Simulation summary

According to GGA-PBEsol, Li₂InCd (Fm3̄m) (remark: without LO-TO splitting) has a highest Γ-point phonon frequency of 326 cm-1.

According to GGA-PBE, zinc-blende GaAs (F-43m) (+1.5% biaxial strain in the (110) plane, other dimensions held) (remark: without LO-TO splitting) has a highest Γ-point phonon frequency of 243 cm-1. Experimentally, unstrained GaAs (F-43m) has a highest zone-centre phonon of 269 cm⁻¹ (far-infrared ellipsometry).